compound; space group; system; measured; method; result
RbAgO2; #63; -; -; r2SCANh; calculated band gap 2.39 eV
Ca2SnCl6; R-3; -; -; G0W0 from r2SCAN; calculated excess of the least direct gap over the band gap by G0W0, before the exciton 0.00 eV
RbMgSb; #187; -; -; r2SCAN+rVV10; volume 37.4 Å³/atom
NiSO4·H2O; #15; -; volume 9.50 Å³/atom (diffraction); r2SCAN+rVV10; volume 9.3 Å³/atom
2H-MoTe2; -; -; volume 24.96 Å³/atom (diffraction); rev-vdW-DF2; volume 25.4 Å³/atom
ScMnCo; #74; transition: Curie; -; PBE force theorem; "Curie-Weiss temperature by the force theorem 585 K; magnon bandwidth by the force theorem 581 meV; spin-wave stiffness by the force theorem 369 meV Å²"
TiNS4; #2; -; -; r2SCAN+rVV10; energy of formation -0.71 eV/atom
YZnAsTe; #156; -; -; r2SCAN+rVV10; "density 5.74 g/cm³; energy above competing phases 99 meV/atom; cohesive energy 3.98 eV/atom"
BaIn2Bi2; #194; -; -; DFT (r2SCAN); net moment 0.00 μB/atom
NaBeF3; P213; -; -; DFT (r2SCAN); net moment 0.00 μB/atom
PH3S; #14; -; -; r2SCAN+D4; volume 14.6 Å³/atom
gamma-P3N5; Imm2; -; density 3.65 g/cm³ (γ); DFT (r2SCAN); "density 3.61 g/cm³; energy above competing phases 88 meV/atom; cohesive energy 4.60 eV/atom"
Sc3Si5; #189; -; -; DFT (r2SCAN); "shear modulus 79 GPa; Young's modulus 188 GPa"
Sr3Cu2O4I2; #139; -; -; r2SCAN+rVV10; energy of formation -2.00 eV/atom
Mn2SbF7; #8; -; -; r2SCAN+rVV10; net moment 0.00 μB/atom
Cr2I3Cl3; P1; -; -; hybrid DFT (HSE06); calculated band gap 2.14 eV
CsSn; #137; -; -; DFT (r2SCAN); energy of formation -0.41 eV/atom
Ge2TeSe; #160; -; -; hybrid DFT (HSE06); calculated least direct gap 0.97 eV
K3NaO2; #115; -; -; DFT (r2SCAN); net moment 0.00 μB/atom
tetragonal CsReO4; #141; -; -; hybrid DFT (HSE06); calculated least direct gap 5.70 eV
CsTlSnTe3; #63; -; -; r2SCAN+rVV10; "density 5.72 g/cm³; energy above competing phases 56 meV/atom; cohesive energy 2.90 eV/atom; states at Fermi level 0.26 per eV per atom"
Sc3Ni2Si3; #63; -; volume 15.80 Å³/atom (diffraction); DFT (PBE); volume 15.8 Å³/atom
tetragonal PbWO4; -; -; formation enthalpy -1121 kJ/mol (298 K); DFT (PBE); energy of formation -1.94 eV/atom
Na3Pt2AuPb3; #189; non-spin-polarized; -; DFT (r2SCAN); volume 23.4 Å³/atom